First-principles data

crystal & symmetry & case & lab value & method & remark & result \\
\hline
AuCu I & - & 6 GPa & AuCu (P4/mmm) at ambient pressure: volume 14.39 Å³/atom (diffraction) & WC & - & volume 13.8 Å³/atom \\
Zn$_{5}$SSe$_{3}$Te & Imm2, #44 & (001) biaxial strain, ε$_{∥}$ = +3%, ε$_{⊥}$ = 0 & - & DFT (LDA) & - & energy relative to the unstrained cell 17.69 meV/atom; mean in-plane stress, positive in tension 3.925 GPa \\
NiAg & P$\bar{6}$m2, #187 & - & - & MACE-MPA-0 (machine-learned potential) & - & volume 14.6 Å³/atom \\
CdCo$_{3}$O$_{4}$ & P$\bar{4}$m2, #115 & - & - & PET-OMat-S (machine-learned potential) & not the ground state & volume 13.3 Å³/atom \\
Sr$_{2}$ScNbO$_{6}$ & Amm2, #38 & - & - & DFT (LDA) & doubtful & hole mass (harmonic mean over directions) 1.429 m_e \\
In$_{2}$AlP$_{2}$Sb & I$\bar{4}$m2, #119 & lattice fixed to that of In$_{2}$AlAs$_{2}$Sb & - & DFT-PBE & - & lowest optical phonon at the zone centre (negative if imaginary) 50.53 cm⁻¹ \\
Na$_{2}$OsO$_{4}$ & P$\bar{6}$2m, #189 & -2.4% biaxial strain parallel to (0001) & - & DFT-PBE & doubtful: the gap is so narrow that the bands may be inverted & hole mass (harmonic mean over directions) 1.420 m_e \\
ZnTe & - & - & volume 28.22 Å³/atom (diffraction) & DFT-PBEsol & - & volume 27.9 Å³/atom \\